Crystal & Symmetry & Method & Result & experiment \\
\hline
Al$_{2}$Y & Fd$\bar{3}$m & rVV10 & volume 20.3 Å³ per atom & - \\
Cu$_{3}$Bi$_{6}$S$_{10}$I & Pnma & SCAN & volume 24.1 Å³ per atom & volume 23.98 Å³/atom (296 K, diffraction) \\
RbBa2P5O15 & Pc & BLYP & formation energy -2.48 eV per atom & - \\
GdAlO3 perovskite & Pnma & vdW-DF2 & lattice constant a 5.447 Å; lattice constant b 7.618 Å; lattice constant c 5.363 Å & a = 5.29, b = 7.44, c = 5.25 Å (powder XRD, on the paper's own axes) \\